Calculated properties

formula  symmetry  system  method  remark  result  measured
SrPt2SiAl  I-4m2  -  rev-vdW-DF2  -  cell volume per atom 19.4 Å³/atom  -
MoPt3Zn2  P4/mmm  -  GGA-PBEsol  -  cell volume per atom 14.3 Å³/atom  -
ScNa2O6I  R-3, No. 148  -  rVV10  -  calculated smallest direct gap 2.091 eV  -
Mn3Mg3Se4Te2  P3m1, No. 156  -  B1WC  not the ground state  maximum atom-resolved spin moment 4.504 μ_B  -
SrCu2O2 (strontium copper oxide)  I41/amd, No. 141  +1.6% strain along the [110] axis, no transverse cell relaxation  HSE06 hybrid DFT  -  calculated smallest direct gap 3.187 eV  SrCu2O2 (I41/amd): band gap = 3.2 eV (p-type)
InAsO4  I41/a, No. 88  -  GGA-PBEsol  doubtful: two programs disagree under PBEsol  calculated energy band gap 1.36 eV  -
Li2ZnGeSe4  I-42m  -  HSE06 hybrid DFT  -  calculated smallest direct gap 2.290 eV  Li2ZnGeSe4 (Pc): band gap = 2.5 eV (powder, diffuse reflectance)
MgY3C (magnesium yttrium carbide)  Pm-3m, No. 221  ε_[110] = +2%, uniaxial  AM05  -  cell volume per atom 24.3 Å³/atom  -
Cs2KIn2I5  C2/m  -  GGA-PBEsol  -  cell volume per atom 46.2 Å³/atom  -
Cu4Lu4O4SSe3  P4mm, No. 99  -  GGA-PBEsol  without LO-TO splitting  highest phonon wavenumber at q = 0 (without LO–TO splitting) 614 cm⁻¹  -
WVPd4  P4/mmm  -  HSE06 hybrid DFT  doubtful: it includes the strain energy of another functional's geometry  E_form -0.17 eV per atom  -
CsRbTe (cesium rubidium telluride)  P4/nmm, No. 129  +3% equibiaxial strain in (001)  r2SCAN meta-GGA  -  wavenumber of the lowest-lying optical phonon at the Brillouin zone centre (negative if imaginary) 37.61 cm⁻¹; mean clamped-ion dielectric constant 3.233; long-wavelength index of refraction (isotropic average) 1.798; refractive index difference ne − no -0.006  -
AlBP2  P-4m2, No. 115  at 12 GPa  DFT-LDA  -  cell volume per atom 14.2 Å³/atom  -
15R-SiC  -  ε_[11-20] = +1.6%, uniaxial  non-SCC DFTB (tight binding)  -  cell volume per atom 10.7 Å³/atom  unstrained SiC (P3m1): volume = 10.34 Å³/atom (diffraction)
TlInSeCl6  I-4  -2.4% uniaxial strain along [001]  GGA-PBEsol  -  strain energy per atom 0.857 meV/atom; longitudinal stress in uniaxial tension (+) or compression (−) -0.436 GPa  -
La2SrS2F4  I4/mmm, No. 139  +1% equibiaxial strain in (001)  PET-MAD-S 1.6 (machine-learned potential)  -  cell volume per atom 18.3 Å³/atom  -
TiRuTe (titanium ruthenium telluride)  F-43m, No. 216  -  BLYP  -  calculated smallest direct gap 0.861 eV  -
O  P42/mnm, No. 136  -  HSE06+D3  doubtful: two programs disagree under rVV10  cell volume per atom 19.1 Å³/atom  -
In3AlGa2Sb6 (indium aluminum gallium antimonide)  P31m, No. 157  -  GGA-PBEsol  -  cell volume per atom 31.6 Å³/atom  -
Pb2GeSSe2  Imm2, No. 44  -  HISS  -  calculated smallest direct gap 0.930 eV; hole eff. mass (directional harmonic avg.) 0.163 m_0  -
intermetallic NbPtAl2  P4/mmm, No. 123  ε_[001] = -0.75%, uniaxial  SevenNet-l3i5 (machine-learned potential)  without LO-TO splitting  highest phonon wavenumber at q = 0 (without LO–TO splitting) 366 cm⁻¹  -
intermetallic BaSr2Bi2  P-3m1, No. 164  -  r2SCAN meta-GGA  without LO-TO splitting  highest phonon wavenumber at q = 0 (without LO–TO splitting) 122 cm⁻¹  -
Ca2ScSe3 (calcium scandium selenide)  C2/m, No. 12  -  HSE06 hybrid DFT  -  calculated energy band gap 0.00 eV  -
intermetallic TaNbMo4  P-3m1, No. 164  -  r2SCAN meta-GGA  -  phonon contribution to the basal-plane electrical resistivity at 300 K 4.835 μΩ·cm; phonon contribution to the c-axis resistivity at 300 K 4.888 μΩ·cm; electron-phonon mass enhancement parameter λ 0.261; electronic MFP λe (T = 300 K) 17.23 nm  -